ordered Cu2Te0.5Se2.5 (space group No. 87) by GGA-PBEsol -> bulk modulus 93 GPa
Ca2 Mg1 Ni2 (space group No. 71) by GGA-PBEsol -> bulk modulus 52 GPa
Cu2 Rh1 Zn4 (space group No. 139) by GGA-PBEsol -> bulk modulus 134 GPa
N1 Pt1 V3 (space group No. 221) by SevenNet-0 (machine-learned potential) -> bulk modulus 239 GPa
AuAs (space group Cmcm) by PET-OMAD-S (machine-learned potential) -> bulk modulus 75 GPa
Cd2MgCaSe4 (space group P2/m) by GGA-PBEsol -> bulk modulus 64 GPa
Bi4 Mn1 Ru1 (space group No. 10) by MACE-MPA-0 (machine-learned potential) (remark: not the ground state) -> bulk modulus 58 GPa
ordered Ir3Si0.5Ge0.5 (space group No. 121) by HSE -> bulk modulus 333 GPa
N1 Zr6 (space group No. 162) by GGA-PBEsol -> bulk modulus 115 GPa
CaBeF4 (space group I41/a) by SevenNet-0 (machine-learned potential) -> bulk modulus 78 GPa
Br1 Ca1 Cl3 In1 Tl1 (space group No. 8) by PET-OMAD-S (machine-learned potential) -> bulk modulus 11 GPa
AgIr2Cu (space group P4/mmm) by GGA-PBEsol -> bulk modulus 234 GPa
W2P3 (space group P-6m2) by optPBE-vdW -> bulk modulus 173 GPa
ZrRu6Si4 (space group P-6m2) by GGA-PBEsol -> bulk modulus 248 GPa
Ag2 C1 V2 (space group No. 166) by GGA-PBEsol -> bulk modulus 153 GPa
Al1 Nb5 (space group No. 65) by PET-OMat-S (machine-learned potential) -> bulk modulus 158 GPa
C4 Mo3 Zr1 (space group No. 139) by GGA-PBEsol -> bulk modulus 324 GPa
Al6 Fe2 Ti3 Zr1 (space group No. 160) by PET-OMat-S (machine-learned potential) -> bulk modulus 121 GPa
Bi4 Cl3 I1 S4 (space group No. 156) by rVV10 -> bulk modulus 24 GPa
Cd3 S4 Se2 Sn3 (space group No. 156) by GGA-PBEsol -> bulk modulus 69 GPa
EuGe2-type barium disilicide by GGA-PBEsol -> bulk modulus 57 GPa; vs experimental value: BaSi2 (Pnma): bulk modulus = 27.94 GPa (powder, high-pressure X-ray diffraction)
As4 Ga3 In3 P2 (space group No. 156) by GGA-PBEsol -> bulk modulus 64 GPa
Hf1 O8 Si2 Sn1 (space group No. 65) by GGA-PBEsol -> bulk modulus 247 GPa
InAl2PN2 (space group P3m1) by GGA-PBEsol -> bulk modulus 123 GPa